First-principles data

Compound	Space group	System	Method	Remark	Result	measured
Sn2CP4	No. 41	-	PBEsol	-	density of electronic states g(E) within roughly 0.4 eV on either side of the Fermi level 0.238 states/eV per atom; isotropic shear modulus μ (Hill approximation) 8.78 GPa; VRH-averaged elastic modulus E 23.27 GPa; Poisson's ratio from the Hill-averaged bulk and shear moduli 0.325; vL (polycrystal) 3.007 km/s; transverse wave speed cT in a polycrystalline solid 1.533 km/s	-
Ba3ZnN2O	No. 123	-	TM	-	volume per atom 21.8 Å³/atom	-
AgBS2	No. 122	-	SevenNet-l3i5 (machine-learned potential)	without LO-TO splitting	ω_max(Γ) 593 1/cm	-
Rb3I2ClF6	No. 12	-	PBEsol+D3(BJ)	doubtful: it includes the strain energy of another functional's geometry	E_mix (ref. RbClF2 and RbIF2, both R-3m) 3.618 meV atom⁻¹	-
LaCu2BiO2Se2	No. 99	+1.5% biaxial strain in the (100) plane, other dimensions held	HSE06	-	theoretical energy gap 0.83 eV	-
Ti4Pt4GeSi3	No. 121	-	PBEsol	without LO-TO splitting	ω_max(Γ) 366 1/cm	-
Ga2Al2PAs3	No. 42	+0.75% biaxial strain in the (001) plane	PBEsol	doubtful	mean high-frequency relative permittivity 11.00; n∞ (orientational average) 3.317	-
SrBr2	No. 225	on the lattice of BaBr2	LDA	-	theoretical Eg^dir 4.061 eV	-
HfTe3	No. 11	-	LDA	-	volume per atom 27.4 Å³/atom	-
ordered Sn1.5Si0.5Pb3	No. 160	-	r2SCAN	-	crystal density 7.186 g/cc; mean nearest-neighbor separation 2.848 Å; lattice constant a 4.722 Å; c 58.43 Å; ⟨d⟩ from the Pb site to its 4 NNs 2.923 Å	-
HfPt4Se9Te	No. 156	-	r2SCAN+D3(BJ)	-	density of electronic states g(E) within roughly 0.4 eV on either side of the Fermi level 0.210 states/eV per atom	-
NaSnAs	No. 186	-	B3PW91	-	theoretical Eg^dir 1.394 eV	smallest direct gap = 0.76 eV (powder, diffuse reflectance)